{"compound": "K4Pd2Te3Se", "space_group": "Cm", "method": "SCAN+rVV10", "remark": "doubtful", "hole conductivity effective mass (directional harmonic mean) [mₑ]": 1.621}
{"compound": "K2NaScF6", "space_group": "I4/m", "system": "(100) surface, 11.9 Å film", "method": "optPBE-vdW", "calculated lowest direct bandgap [eV]": 4.684}
{"compound": "Mg12Zn2In3Ga", "space_group": "P-6, No. 174", "method": "SevenNet-0 (machine-learned potential)", "ΔH_f [eV atom⁻¹]": -0.09}
{"compound": "γ-MoNi3", "system": "(001) surface, 13.2 Å thick film", "method": "EAM (force field)", "surface energy per unit area [J m⁻²]": 2.22}
{"compound": "Ru2BiO6", "space_group": "P-31m, No. 162", "method": "MACE-MPA-0 (machine-learned potential)", "ΔH_f [eV atom⁻¹]": -1.16}
{"compound": "LaZn2GeC", "space_group": "Cmcm, No. 63", "method": "DFT-PBEsol", "mean atomic volume [Å^3/atom]": 17.0}
{"compound": "SrCa5Pt3Li3", "space_group": "Cm, No. 8", "method": "PET-OMat-S (machine-learned potential)", "mean atomic volume [Å^3/atom]": 28.5}
{"compound": "ErPdCu4", "space_group": "F-43m, No. 216", "method": "DFT-PBEsol", "a [Å]": 6.954}
{"compound": "AlB2-type NbB2", "space_group": "P6/mmm, No. 191", "method": "HSE12s", "electronic density of states near the Fermi level (within about 0.4 eV) [states/eV per atom]": 0.293}
{"compound": "Mg3PdAl3Ge2", "space_group": "P-62m, No. 189", "method": "MACE-MPA-0 (machine-learned potential)", "ΔH_f [eV atom⁻¹]": -0.36}
{"compound": "V2MoPd", "system": "(110)-cut slab, thickness of about 11 Å, with substitution of the outermost Pd by Zn", "method": "DFT-r2SCAN", "electronic density of states near the Fermi level (within about 0.2 eV) [states/eV per atom]": 1.258}
{"compound": "Mg2Cd3ZnSe6", "space_group": "Cm, No. 8", "system": "neutral Mg vacancy (site 2 of 2), supercell size: 36 atoms", "method": "DFT (LDA)", "remark": "doubtful: the moment doesn't fit the electron count, so bands are partly filled on this k-mesh", "calculated max. energy gap near E_F [eV]": 1.019, "calculated gap between the highest occupied and lowest unoccupied levels [eV]": 0.000}
{"compound": "triclinic NbS3", "method": "GW (G0W0 from r2SCAN)", "calculated max. energy gap near E_F [eV]": 1.001, "calculated gap between the highest occupied and lowest unoccupied levels [eV]": 1.001, "measured": "band gap 1.0 eV (photoconduction edge)"}
{"compound": "Rb2MgZn2Se4", "space_group": "C2/m, No. 12", "method": "DFT-PBEsol", "mean atomic volume [Å^3/atom]": 25.7}
{"compound": "Ca3Cu3Zn8", "space_group": "C2/m, No. 12", "system": "neutral Zn vacancy (5-fold site), supercell size: 28 atoms", "method": "optB88-vdW", "electronic density of states near the Fermi level (within about 0.4 eV) [states/eV per atom]": 0.436}
{"compound": "Pt3TeS2Se3", "space_group": "Cm, No. 8", "system": "two-dimensional structure, 1 monolayer", "method": "rVV10", "remark": "doubtful", "electron affinity χ [eV]": 4.37}